compound, symmetry, system, method, calculated band gap [eV], measured
MgAsSe2Br, C2/m, -, M06-SX, 2.14, -
Cs2Rb2Br3I, Cmmm, -, BEEF-vdW, 3.87, -
PtGeSi, F-43m, -, HSEsol, 0.00, -
LuRuIrGa2, I-4m2, at the lattice parameters of LaRuIrGa2, r2SCAN+SOC, 0.00, -
BaZn3Si, R3m, at the lattice parameters of BaAu3Si, HSE12s, 0.00, -
MgZn4O5, I4/mmm, biaxially strained by +0.75% in the (100) plane, hybrid DFT (HSE06), 2.96, "Mg0.2Zn0.8O (wurtzite, P63mc): band gap = 3.58 eV (film, 300 K, UV-Vis transmittance and reflectance)"
MoN2, P63/mmc, under 5 GPa pressure, B3LYP, 2.07, -
AgCd2InO4, I-42m, at the lattice parameters of AgZn2InO4, DFT (r2SCAN), 0.00, -